Calculations on Mg4CI4 in I4/mmm with SevenNet-l3i5 (machine-learned potential) (remark: doubtful: it relaxed to a cell whose proportions differ from the given one's by over 8%; without LO-TO splitting) yield a highest optical phonon frequency at Γ of 437 cm^-1.
Calculations on AlB2-type ScB2 in P6/mmm (-1.5% uniaxial strain along [1-100]) with optB86b-vdW (remark: without LO-TO splitting) yield a highest optical phonon frequency at Γ of 795 cm^-1.
With PBE+D3(BJ), we obtain for Sb2SSeTe in R3m, rhombohedral (remark: without LO-TO splitting) a highest optical phonon frequency at Γ of 212 cm^-1.
Calculations on NiCu4Al2 in R3m, rhombohedral with EAM (force field) (remark: doubtful: it relaxed to a cell whose proportions differ from the given one's by over 8%; without LO-TO splitting) yield a highest optical phonon frequency at Γ of 278 cm^-1.
With r2SCAN, we obtain for a 2D sheet of HfTe3 (remark: without LO-TO splitting) a highest optical phonon frequency at Γ of 188 cm^-1.
With PBE+D3(BJ), we obtain for PbSnSb2 in R3m, rhombohedral (remark: without LO-TO splitting) a highest optical phonon frequency at Γ of 194 cm^-1.
With PBE, we obtain for Ca2SnO4 in Pbam (-1.5% uniaxial strain along [001]) (remark: without LO-TO splitting) a highest optical phonon frequency at Γ of 583 cm^-1.
With SevenNet-l3i5 (machine-learned potential), we obtain for Hf2Zr2Si3Ge in Pm, monoclinic (remark: without LO-TO splitting) a highest optical phonon frequency at Γ of 366 cm^-1.
Measurements on unstrained HgSe (F-43m) find a highest zone-centre phonon of 133 cm⁻¹ (90 K, Raman scattering). With Stillinger-Weber (force field), we obtain for zinc-blende HgSe in F-43m (+2.4% biaxial strain in the (111) plane, other dimensions held) (remark: without LO-TO splitting) a highest optical phonon frequency at Γ of 207 cm^-1.
Calculations on Hg4S3Se in P3m1 with MACE-MPA-0 (machine-learned potential) (remark: without LO-TO splitting) yield a highest optical phonon frequency at Γ of 258 cm^-1.
Calculations on NiZnGe2 in P-3m1, trigonal with PET-OMat-S (machine-learned potential) (remark: without LO-TO splitting) yield a highest optical phonon frequency at Γ of 262 cm^-1.
Calculations on L12 FePd3 with PET-OMat-S (machine-learned potential) (remark: without LO-TO splitting) yield a highest optical phonon frequency at Γ of 207 cm^-1.
With PBEsol, we obtain for Ca2TiSnO6 in P4mm (remark: without LO-TO splitting) a highest optical phonon frequency at Γ of 798 cm^-1.
In the lab, unstrained SiSe2 (bulk chain structure of edge-sharing tetrahedra, Ibam) shows a highest zone-centre phonon of 515 cm⁻¹ (Raman). With PBEsol+D3, we obtain for orthorhombic SiSe2 (biaxially strained by +1.5% in the (001) plane) (remark: doubtful: it relaxed to a cell whose proportions differ from the given one's by over 8%; without LO-TO splitting) a highest optical phonon frequency at Γ of 509 cm^-1.
With PBE+D3(BJ), we obtain for Ga2S2Se in P-3m1, trigonal (remark: without LO-TO splitting) a highest optical phonon frequency at Γ of 335 cm^-1.
With PET-OMat-S (machine-learned potential), we obtain for Mo3RuPt2Si3 in P3m1, trigonal (remark: without LO-TO splitting) a highest optical phonon frequency at Γ of 330 cm^-1.
With rigid-ion Morse (force field), we obtain for TiGeO4 in Cmmm, orthorhombic (remark: without LO-TO splitting) a highest optical phonon frequency at Γ of 929 cm^-1.
Calculations on ordered Ta0.5Nb0.5P in Imm2, orthorhombic with PET-MAD-S 1.6 (machine-learned potential) (remark: without LO-TO splitting) yield a highest optical phonon frequency at Γ of 366 cm^-1.
Calculations on SrMgPt6O8 in Pm-3 with MACE-MPA-0 (machine-learned potential) (remark: without LO-TO splitting) yield a highest optical phonon frequency at Γ of 510 cm^-1.
With PET-OMAD-S (machine-learned potential), we obtain for CuAu-ordered GaP0.5As0.5 in P-4m2, tetragonal (remark: without LO-TO splitting) a highest optical phonon frequency at Γ of 340 cm^-1.
Experimentally, AlN (F-43m) has a highest zone-centre phonon of 646 cm⁻¹ (film, infrared spectroscopic ellipsometry). With PET-OMAD-S (machine-learned potential), we obtain for wurtzite AlN (remark: without LO-TO splitting) a highest optical phonon frequency at Γ of 712 cm^-1.
With PBEsol, we obtain for NiSi2 in Fm-3m (+3.6% shear strain between [001] and [110]) (remark: without LO-TO splitting) a highest optical phonon frequency at Γ of 343 cm^-1.
With SevenNet-0 (machine-learned potential), we obtain for Ni4Hg3Si3 in Pm, monoclinic (remark: doubtful: it relaxed to a cell whose proportions differ from the given one's by over 8%; without LO-TO splitting) a highest optical phonon frequency at Γ of 407 cm^-1.
Calculations on δ-WN (uniaxial [1-100] strain of +0.8%) with PBE (remark: without LO-TO splitting) yield a highest optical phonon frequency at Γ of 460 cm^-1.
Calculations on hcp Ag in P63/mmc (+1.5% biaxial strain in the (0001) plane) with PBE+D3(BJ) (remark: without LO-TO splitting) yield a highest optical phonon frequency at Γ of 184 cm^-1.
Calculations on InGa2B2N5 in I-4m2 with PET-MAD-S 1.6 (machine-learned potential) (remark: without LO-TO splitting) yield a highest optical phonon frequency at Γ of 1011 cm^-1.
With PET-OMAD-S (machine-learned potential), we obtain for a 2D sheet of SnBiSbTe4 (remark: without LO-TO splitting) a highest optical phonon frequency at Γ of 160 cm^-1.
With PBE, we obtain for KYS2 in R-3m, rhombohedral (remark: without LO-TO splitting) a highest optical phonon frequency at Γ of 264 cm^-1.
Calculations on TiMoN2 in P-3m1 with LDA (remark: without LO-TO splitting) yield a highest optical phonon frequency at Γ of 643 cm^-1.
Calculations on SrPbTi2O6 in Amm2, orthorhombic with SevenNet-l3i5+D3(BJ) (machine-learned potential) (remark: without LO-TO splitting) yield a highest optical phonon frequency at Γ of 772 cm^-1.
With PET-OMAD-S (machine-learned potential), we obtain for AlB3As4 in P-43m, cubic (remark: without LO-TO splitting) a highest optical phonon frequency at Γ of 641 cm^-1.
Calculations on MgBi in P-6m2, hexagonal (biaxially strained by +2% in the (0001) plane) with PBEsol (remark: without LO-TO splitting) yield a highest optical phonon frequency at Γ of 205 cm^-1.